According to hybrid DFT (HSE06), a complex of B at the Si position and B at the Si position in α-quartz silicon(IV) oxide [P3₂21] has a binding energy of the complex for Fermi energy at mid-gap (energy released on pairing) of -1.33 eV and a binding energy of the complex for Fermi energy at the conduction band edge (energy released on pairing) of -1.37 eV.
According to r²SCAN+rVV10, the (011) surface plane of orthorhombic NbK₃S₄ [Pnma] (top layer S, then KS) has an E_surf of 0.31 J m-2.
At the DFT (r2SCAN) level, the (0001) surface plane of trigonal Sc₃As₂S [P3̄m1] (top layer a half layer of S, then Sc) shows a tensile surface stress τ averaged over in-plane directions of -1.1 N/m.
According to DFT (r2SCAN), a neutral missing O atom in delta-gadolinium disilicate [Pnma] (site 4c at 0.08 0.25 0.44, O-rich) has a formation energy of the unrelaxed defect of 6.70 eV and a ΔM_tot of 0.0 μ_B.
At the hybrid DFT (HSE06) level, the (101̄4) surface plane of rhombohedral ZrNb₃P₆O₂₄ [R3] (top layer ZrNbO₄, then O, from the bulk band edges) shows an E_vac − E_CBM of 4.28 eV.
At the r²SCAN+rVV10 level, the (010) surface plane of orthorhombic La₂Te₅ [Cmcm] (top layer 2 Te, then La) shows an outward shift δz of outer Te atoms with respect to mid-slab of 0.00 Å.
At the DFT (r2SCAN) level, the (111) surface plane of orthorhombic lanthanum yttriate (LaYO₃) [Ibca] (top layer 2 O, then O, from the bulk band edges) shows an E_vac − E_CBM of 1.29 eV.
At the r²SCAN with HSE06 band edges level, Li at the Zn position in orthorhombic strontium zincate (SrZnO₂) [Pnma] (remark: further charges may be stable) shows a no. of unpaired e⁻ (charge 0) of 1 and a no. of unpaired e⁻ (charge -1) of 0.00.
At the DFT (r2SCAN) level, the (011) surface plane of orthorhombic SrGeOSe₂ [P2₁2₁2₁] (top layer Sr, then Se) shows an E_surf of 0.58 J m-2.
According to DFT (r2SCAN), the (102) surface plane of tetragonal ZnLaSbO [P4/nmm] (top layer ZnO, then Sb, from the bulk band edges) has an ionization potential of 3.67 eV.
At the DFT (r2SCAN) level, the (101̄0) surface plane of hexagonal vanadium(II) selenide (VSe) [P6₃/mmc] (top layer Se, then 2 V) shows a sphere-integrated magnetisation of the outermost vanadium atoms of 2.34 μ_B.
At the r²SCAN+rVV10 with HSE06 band edges level, a missing Bi atom in stibnite-type BiSbSe₃ (in the growth that favours it most) (remark: further charges may be stable) shows a ΔH_f (E_F = E_VBM + E_g/2) of 1.03 eV.
According to DFT (r2SCAN), a complex of W at the Hf position and a missing O atom in m-hafnium(IV) oxide has a binding energy of the complex for (W_Hf-v_O) (q = -2) formed from W_Hf (q = -1) + v_O (q = -1) (energy released on pairing) of 1.71 eV.
According to DFT (r2SCAN), the (100) surface of Y5Ir2O12 [C2/m] (ending in 2 Y over 2 O) has a tensile surface stress τ averaged over in-plane directions of -0.7 N/m.
At the DFT (r2SCAN) level, the (100) surface plane of orthorhombic barium indium oxide (Ba₂In₂O₅) [Pmm2] (top layer In₂O₃, then Ba₂O₂, from the bulk band edges) shows an ionization potential of 5.07 eV.
According to PBE0, a complex of P at the Si position and the H interstitial in tetragonal hafnium(IV) silicate (HfSiO₄) [I4₁/amd] (remark: the host may rearrange around P_Si–H_i(-6); some electrons of P_Si–H_i(-6) may be the host's own; P_Si–H_i(-6) may not be converged; some electrons of P_Si(-5) may be the host's own; P_Si(-5) may not be converged) has a binding energy of the complex for (P_Si-Hᵢ) (q = -6) formed from P_Si (q = -5) + Hᵢ (q = -1) (energy released on pairing) of -0.17 eV.
According to r²SCAN+U, gamma-trititanium pentaoxide has a theoretical band-gap energy of 0.10 eV. In the lab, Ti3O5 (C2/m) shows a band gap of 0.14 eV.
At the hybrid DFT (HSE06) level, Eu at the Sr position in trigonal MgSr₂BaSi₂O₈ [P3̄m1] shows a (0/+) level relative to the valence band maximum of 2.61 eV and a (0/+) level's depth below the conduction band minimum of 4.05 eV.
At the DD-RSH-CAM level, Li at the Sr position in orthorhombic SrBa₂O₃ [Immm] shows a (0/+) level relative to the valence band maximum of 1.28 eV, a (0/+) level's depth below the conduction band minimum of 3.61 eV, a (-/0) level relative to the valence band maximum of 1.51 eV and a (-/0) level's depth below the conduction band minimum of 3.39 eV.
According to r²SCAN+rVV10, the (102) surface plane of tetragonal ordered Mg₀.₅Cd₀.₅Te [I4̄2d] (top layer MgCdTe₂, then MgCdTe₂) has a theoretical surface gap of 2.12 eV.
According to hybrid DFT (HSE06), the (101) surface of MgNiO2 [I41/amd] (ending in MgO over NiO, from the bulk band edges) has an E_vac − E_CBM of 0.60 eV.
According to r²SCAN+rVV10 with HSE06 band edges, Mg at the Al position in rhombohedral Al₄CdSb₄S [R3m] (site 3a at 0 0 0.39) (remark: further charges may be stable) has a (-/0) level relative to the valence band maximum of 0.10 eV and a (-/0) level's depth below the conduction band minimum of 1.25 eV.
According to DFT (r2SCAN), the (001) surface plane of γ-titanium monoaluminide [P4/mmm] (top layer Al, then Ti) has a workfunction of 4.06 eV.
At the DFT (r2SCAN) level, a random alloy of ScAg3Au [I4/m] shows an average nearest-neighbor distance d(Sc–Ag) of 2.94 Å, an average nearest-neighbor distance d(Sc–Au) of 2.88 Å, an average Ag–Ag nearest-neighbor distance of 2.92 Å, an average nearest-neighbor distance d(Ag–Au) of 2.94 Å and an average Au–Au nearest-neighbor distance of 2.98 Å.
At the r²SCAN+U+rVV10 level, CoSeO3·H2O [P21/c] shows a theoretical E_g (1L) of 3.57 eV and a theoretical smallest direct gap of the isolated layer of 3.59 eV.
At the r²SCAN with HSE06 band edges level, the vanadium self-interstitial in orthorhombic gallium orthovanadate (GaVO₄) [Cmcm] shows an emission FWHM at 300 K for electron capture in charge state +5 of 0.53 eV.
At the r²SCAN with HSE06 band edges level, Al at the Si position in 9R perovskite barium metasilicate (site 6c at 0 0 0.38, in the growth that favours it most) (remark: further charges may be stable; Its formation energy is below zero at every Fermi level, so either the crystal takes up this defect in bulk, or a competing phase that would limit it isn't listed) shows a ΔH_f (E_F = E_VBM + E_g/2) of -2.04 eV.
According to DFT (r2SCAN), a disordered solid solution of Si₂.₆₂₅Fe₀.₃₇₅N₄ [P6₃/m] has a mixing enthalpy of 59.1 meV per atom, an interaction parameter of mixing Ω_mix of 1.260 eV per shared site, a D_calc of 3.35 g/cm³ and a relative volume deviation from Vegard's law of 1.1 %.
According to r²SCAN+U, the (001) surface plane of perovskite sodium nickel trifluoride (top layer 2 F, then F, from the bulk band edges) has an E_vac − E_CBM of 2.38 eV.
According to r²SCAN with HSE06 band edges, Se on P's site in 2-MnP4 [P-1] (site 2i at 0.3 0.65 0.42, in the growth that favours it most) (remark: further charges may be stable) has a ΔH_f (E_F = E_VBM + E_g/2) of 1.19 eV.
At the DFT (r2SCAN) level, the (001) surface plane of monoclinic NbEu₃O₆ [P2₁/c] (top layer O, then 2 Eu and, on the other side, top layer O, then O and EuNb) shows a surface energy averaged over both terminations of 1.05 J m-2 and a mean tensile surface stress τ (in-plane average) of 0.5 N/m.
According to DD-RSH-CAM, Mg on Sc's site in ScSbSe3 [P21/m] has a (-/0) level relative to the valence band maximum of 0.03 eV and a (-/0) level's depth below the conduction band minimum of 1.21 eV.